DFT results

Within PBE, a 2D form of SbGaSe2S is found to have a hole mass (harmonic mean over directions) of 0.405 m_e.

The (111) surface of Co in Fm-3m (4.0 Å film) was studied in PBEsol, where its density of states at the Fermi level equals 0.738 states/eV per atom, its spin polarisation near the Fermi level equals -58.72 % and its largest spin moment on one atom equals 1.662 μB.

A neutral Si vacancy (next to 1 Mo, 3 Nb, 5 Si and 1 W) in NbWMoSi6 in Fmm2 (27-atom cell) was studied in PBEsol (remark: doubtful: the average over energy may be far from the value at the Fermi level itself, and can even change the other way), where its density of states within about 0.4 eV of the Fermi level equals 0.384 states/eV per atom.

Within WC, neutral N_i in dihafnium sulfide (Hf2S) in P63/mmc, hexagonal (24-atom supercell, Hf-rich conditions) (remark: doubtful: it includes the strain energy of another functional's geometry) is found to have a formation energy of -4.3 eV.

Within PBEsol, neutral Li_i in carborundum (SiC) in I-4m2, tetragonal (in-plane strain: +1% biaxial, plane: (001), cell size: 32 atoms, μ_Si at the Si-rich limit) (remark: doubtful) is found to have a formation energy of 1.8 eV.

The (0001) face of β-moly disilicide in P6222, hexagonal (6.6 Å thick) was studied in vdW-DF-C09 (remark: doubtful: it includes the strain energy of another functional's geometry), where its surface energy equals 2.6 J/m2.

Neutral B_i in Zr5Al2C3 in C2/m, monoclinic (pure-element reservoirs, 30-atom supercell) was studied in PBEsol, where its formation energy equals -0.1 eV.

Within PET-MAD-S 1.6 (machine-learned potential), Ta_Pb in PbSi3C4 in P3m1, trigonal (site fraction 1/4) is found to have a substitution energy of -4.7 eV.

Mg_Li in NaLiTa2O6 in R3, rhombohedral (site fraction 1/4) was studied in PET-OMat-S (machine-learned potential), where its substitution energy equals -0.4 eV.

Within r2SCAN, the (100) face of Ru3Pt in Imm2, orthorhombic (5.4 Å thick) is found to have a mean distance to the nearest neighbour of 2.512 Å, a distance between the film's outermost nuclei of 4.220 Å and a shortest distance between two atoms of 2.465 Å.

The (100) face of Cr2PAs in Pmn21, orthorhombic (6.2 Å thick) was studied in PW91 (remark: doubtful), where its density of states within about 0.2 eV of the Fermi level equals 1.131 states/eV per atom.

Fe5Co2Ni3 in P2/m was studied in PET-OMat-S (machine-learned potential), where its shear modulus (Hill average) equals 61.52 GPa, its Young's modulus (Hill average) equals 163.3 GPa, its Poisson's ratio (Hill average) equals 0.327, its longitudinal speed of sound in a polycrystal equals 5.311 km/s, its transverse speed of sound in a polycrystal equals 2.693 km/s and its elastic Debye temperature equals 401.4 K.

CaBe2As2 in P-3m1, trigonal was studied in r2SCAN, where its lattice constant a equals 3.879 Å, its lattice constant c equals 6.799 Å, its density equals 3.898 g/cm³, its mean distance to the nearest neighbour equals 2.452 Å and its shortest distance between two atoms equals 2.329 Å. Measurements on CaBe2As2 (P-3m1) find a = 3.876 Å (Guinier powder X-ray diffraction).

Within PBEsol, the (11-20) face of TlAuP2 in R3m, rhombohedral (6.1 Å thick) is found to have a surface energy of 0.3 J/m2.

Within PBE, the (11-20) surface of AlB2 in P6/mmm (6.0 Å film) is found to have a work function of 4.8 eV.

Within PBE, C_N (next to 6 Hf) in Hf3ZrN4 in Pm-3m, cubic (12.5% C doping) is found to have a lattice constant a of 4.565 Å, a mean distance from the doped site to its 6 nearest neighbours of 2.260 Å and a change in volume per atom of 1.027 %.

Pb_Li in lithium hydride (LiH) in R-3m, rhombohedral (1-in-16 doping, with -2.4% equibiaxial strain parallel to (111)) was studied in r2SCAN (remark: doubtful: it includes the strain energy of another functional's geometry), where its substitution energy equals 5.4 eV.

Within PBE, a 2D form of BiSbI6 is found to have an ionization energy of 6.3 eV.

Within LDA, Br substituting for Te in 2H-MoTe2 in P63/mmc (1 in 16) (remark: doubtful: it includes the strain energy of another functional's geometry) is found to have a substitution energy of 0.0 eV.

Within LDA, P_O in tetragonal germanium(IV) oxide (1-in-16 doping, with -2% equibiaxial strain parallel to (001)) is found to have a net spin moment of the cell of 0.999 μB and a largest spin moment on one atom of 0.574 μB.

Within PET-OMat-S (machine-learned potential), neutral V_C (site 1 of 2) in tin monocarbide (SnC) in P63mc, hexagonal (32-atom supercell, Sn-rich conditions) is found to have a formation energy of 1.8 eV.

Within PBE, Ta6SnPb in Pm-3, cubic (remark: doubtful: the average over energy may be far from the value at the Fermi level itself, and can even change the other way) is found to have a density of states within about 0.4 eV of the Fermi level of 0.893 states/eV per atom.

Mn2IrAu in P4/mmm, tetragonal was studied in MACE-MPA-0 (machine-learned potential) (remark: not the ground state), where its elastic constant C44 equals 83.29 GPa, its Poisson's ratio (Hill average) equals 0.319, its longitudinal speed of sound in a polycrystal equals 4.016 km/s, its transverse speed of sound in a polycrystal equals 2.069 km/s and its elastic Debye temperature equals 277.6 K.

Within HSE06@PBE, the (010) face of β-TaNO (5.0 Å thick) is found to have a computed smallest direct gap of 1.728 eV. Experiment gives bulk TaNO (P21/c) a smallest direct gap of 2.67 eV (powder, optical).

ZrTiSiGe in P21/m, monoclinic was studied in PBE (remark: doubtful: it includes the strain energy of another functional's geometry), where its formation energy equals -0.7 eV/atom.

N substituting for O in rutile HfO2 in P42/mnm (1 in 16) was studied in PBEsol, where its net spin moment of the cell equals 1 μB and its largest spin moment on one atom equals 0.537 μB.

The (100) surface of CoNi2Si6 in I4/mmm (5.7 Å film) was studied in SevenNet-l3i5 (machine-learned potential), where its surface energy equals 1.3 J/m2.

A 2D form of FeOCl-type titanium nitride bromide (2-layer stack) was studied in HSE06, where its electron affinity equals 5.3 eV.

Within HSE06@PBE, a sheet of HSnPO3 in Cc (1 layer) is found to have an ionization energy of 6.8 eV.

BaZrAl4Ge4 in P2/m, monoclinic was studied in SevenNet-l3i5 (machine-learned potential) (remark: doubtful: it relaxed to a cell whose proportions differ from the given one's by over 8%), where its formation energy equals -0.3 eV/atom.

InW3 in Fm-3m, cubic was studied in PET-MAD-S 1.6 (machine-learned potential), where its shear modulus (Hill average) equals 50.89 GPa, its Young's modulus (Hill average) equals 142.8 GPa and its highest zone-centre vibration of the computed cell equals 195.7 cm⁻¹.

A 2D form of NbMoS3Se in Cm, monoclinic (2-layer stack) was studied in PBE+D3(BJ), where its density of states within about 0.2 eV of the Fermi level equals 0.482 states/eV per atom.